Calculated properties

Crystal & Space group & System & Method & Remark & Result & experimental value \\
\hline
W$_2$RuPt$_9$ & P4/mmm & - & HSE06 & - & compression modulus 290 GPa & - \\
HfTa2TiO8 & P2/m & - & r2SCAN & - & magnetic moment 0.16 μB/atom & - \\
KAlO2 & Pbca & +1.6% biaxial strain in the (001) plane, other dimensions held & LDA & - & conduction-band effective mass 0.43 m_e & - \\
Zn$_3$STe$_2$ & P3m1 & under uniaxial strain of +1% in the [1-100] direction, other dimensions fixed & SevenNet-0+D3(BJ) (machine-learned potential) & - & total energy per atom referenced to zero strain 0.553 meV atom⁻¹; axial stress under uniaxial loading (tensile positive) 0.684 GPa & - \\
Y2Ru3Au & R-3m & - & PBEsol & - & DOS within ~0.2 eV of E$_F$ 1.096 states/eV per atom & - \\
stibnite antimony trisulfide & Pnma & - & MGGAC & - & calculated bandgap energy 1.65 eV & band gap = 1.73 eV (orthorhombic layered stibnite, single crystal, UV-visible absorption) \\
HfZr$_2$PtAu$_2$Al$_3$ & Amm2 & - & r2SCAN & - & DOS within ~0.2 eV of E$_F$ 0.335 states/eV per atom & - \\
CuAlF$_4$ & P-43m & under 2 GPa & LDA & doubtful & orientationally averaged effective hole mass (harmonic average) 7.158 m_e & - \\
BeO$_2$ (beryllium peroxide) & Pa-3 & - & HSE12s & - & calculated smallest valence-to-conduction band gap at the same k-point 7.762 eV & - \\
Nb$_3$Si$_5$C$_8$ & P3m1 & under 6 GPa & HSE06 & - & DOS within ~0.4 eV of E$_F$ 0.250 states/eV per atom & - \\
TiSiC$_2$ & Pmm2 & - & r2SCAN & - & volume 11.3 Å3/atom & - \\
SiBi$_4$Te$_7$ & P-3m1 & under 4 GPa & r²SCANh & doubtful & calculated smallest valence-to-conduction band gap at the same k-point 0.650 eV & - \\
InGaPSb & P3m1 & - & HSE06 & - & volume 27.2 Å3/atom & - \\
Sr$_3$Sc$_3$Ge$_2$NbO$_{14}$ & P321 & - & PBEsol & - & orientationally averaged effective hole mass (harmonic average) 2.099 m_e & - \\
Hf$_3$VS$_2$Se$_6$ & P3m1 & - & HSE06+D3(BJ) & doubtful: it includes the strain energy of another functional's geometry & ΔH$_f$ -1.40 eV atom⁻¹ & - \\
In$_7$P$_3$As$_3$Sb & Imm2 & - & PBEsol & without LO-TO splitting & highest phonon wavenumber at q = 0 (without LO–TO splitting) 306 cm^-1 & - \\